Calculated properties

## monoclinic C7H3IN4 in P21, under an applied pressure of 3 GPa
rVV10 results
remark: without LO-TO splitting
highest-frequency Γ mode without LO–TO splitting: 3159 cm⁻¹

## Co3Ga in Fm-3m
r²SCAN results
enthalpy of formation: -0.1 eV atom⁻¹

## tetragonal LaW2SiGeC in P4mm
PET-OMat-S (machine-learned potential) results
volume: 17 Å³ per atom

## cubic UPt4Cu in F-43m
PBEsol results
calculated density: 17.92 g/cc
⟨d_NN⟩: 2.748 Å
unit-cell parameter a: 7.375 Å
average nearest-neighbor distance at the 16-coordinate Cu site: 3.090 Å

## rhombohedral SrMnO3 in R-3c
PBEsol results
remark: not the ground state
isotropic aggregate V_S: 3.509 km s⁻¹
Θ_D (elastic): 529.4 K

## C5H5ClISb in P21/m
r2SCAN+D3(BJ)-ATM results
volume: 18 Å³ per atom

## rhombohedral Sc2FeCo3 in R-3m, +0.8% biaxial strain parallel to (0001)
LDA results
remark: doubtful
E_MCA (positive: easy axis, negative: easy plane): -0.074 meV per atom
magnetocrystalline anisotropy constant K (K > 0 for an easy axis): -0.935 MJ/m³
element-resolved orbital moment for the most magnetic element: 0.039 μB
strain energy per atom: 1.494 meV per atom
mean in-plane stress (negative in compression): 2.309 GPa

## cubic Hf3N4 in I-43d, (110) biaxial strain, ε_∥ = +3%, ε_⊥ = 0
PBEsol results
calculated lowest direct bandgap: 0.888 eV
expt.: unstrained Hf3N4 (cubic (c-Hf3N4), I-43d): band gap = 1.8 eV

## rhombohedral As2Te3, +0.75% biaxial strain parallel to (0001)
rev-vdW-DF2 results
strain energy per atom: 0.745 meV per atom
mean in-plane stress (negative in compression): 0.575 GPa

## Mg3Cd2ZnS6 in P-4m2
BEEF-vdW results
Θ_D (elastic): 292.6 K

## monoclinic ordered Nb0.5Ta1.5C in C2/m, +3% biaxial strain parallel to (001)
MACE-MPA-0 (machine-learned potential) results
strain energy per atom: 35.45 meV per atom
mean in-plane stress (negative in compression): 12.56 GPa

## rhombohedral BaBiO3, uniaxial strain ε = -3% along [0001]
HSE06 results
calculated lowest direct bandgap: 2.099 eV
strain energy per atom: 6.838 meV per atom
stress along the uniaxial loading direction (positive for tension): -4.204 GPa

## cubic Mg6TiO8 in Fm-3m, uniaxial strain ε = +2% along [001]
PBEsol results
remark: doubtful
effective mass of electrons: 2.81 m₀

## monoclinic NiWSe4 in P2/c, uniaxial strain ε = +0.75% along [100]
HSE06 results
calculated band gap: 0.0 eV

## PbZn4Se5 in I4/mmm
GAM results
density of states N(E) averaged over approximately E_F ± 0.2 eV: 0.145 states/eV per atom

## Co3Pt3Cu in Cm, +2.25% shear strain between [001] and [010]
PBEsol results
net magnetization: 0.9 μB per atom

## Mg6SnAl in P4/mmm
OFR2 results
density of states N(E) averaged over approximately E_F ± 0.2 eV: 0.412 states/eV per atom

## monoclinic MnS6F2 in C2/m, in the ferromagnetic phase
LDA results
net magnetization: 0.6 μB per atom

## orthorhombic VCo4Ga3 in Cmcm, under an applied pressure of 2.5 GPa
optPBE-vdW results
net magnetization: 0.3 μB per atom

## tetragonal Fe3GaZn2 in P4/mmm
r²SCAN results
remark: doubtful
net magnetization: 1.2 μB per atom

## Mg2SnSiN4 in I-42m, at 4.5 GPa
HSE06 results
effective mass of electrons: 0.27 m₀

## wurtzite CdS, shear strain of +3% between the [0001] and [11-20] directions
LDA results
calculated lowest direct bandgap: 1.199 eV
expt.: unstrained CdS (P63mc): band gap = 2.5 eV

## orthorhombic ScMnGe in Pnma
MVS results
density of states N(E) averaged over approximately E_F ± 0.4 eV: 0.643 states/eV per atom
maximum spin magnetic moment on a single atom: 3.463 μB

## orthorhombic CFN in Imm2
HSE03 results
calculated lowest direct bandgap: 7.536 eV
directionally averaged hole effective mass (harmonic mean): 4.513 m₀

## MgHg3Se3Te in P3m1
MS0 results
volume: 30 Å³ per atom

## rhombohedral YPd4Cu2Si in R-3m, -1.5% biaxial strain parallel to (0001)
PET-OMat-S (machine-learned potential) results
volume: 15 Å³ per atom

## tetragonal Fe5GaGe2 in I4/mmm
PBEsol results
G_H: 118.4 GPa
Hill-averaged Young's modulus: 303.2 GPa
elastic tensor component C11: 350.1 GPa
elastic tensor component C12: 172.9 GPa
elastic tensor component C13: 169.2 GPa
elastic tensor component C33: 351.3 GPa

## tetragonal Fe3Co3Pt2 in P4mm
SCAN+rVV10 results
remark: doubtful: it includes the strain energy of another functional's geometry
enthalpy of formation: -0.2 eV atom⁻¹

## monoclinic In4ZnS3 in P2/c
PBEsol results
calculated band gap: 0.0 eV

## wurtzite-stannite Ag2HgSnSe4, uniaxial strain ε = -2% along [001]
PBEsol results
volume: 27 Å³ per atom
expt.: unstrained Ag2HgSnSe4 (Pmn21): volume = 27.13 Å³/atom (diffraction)

## hexagonal Y2Ag in P-62m, under an applied pressure of 4 GPa
WC results
density of states N(E) averaged over approximately E_F ± 0.2 eV: 0.753 states/eV per atom

## rhombohedral ordered Mg0.8Zn0.2S in R3m, uniaxial strain ε = -1.5% along [11-20]
PBEsol results
effective mass of electrons: 0.23 m₀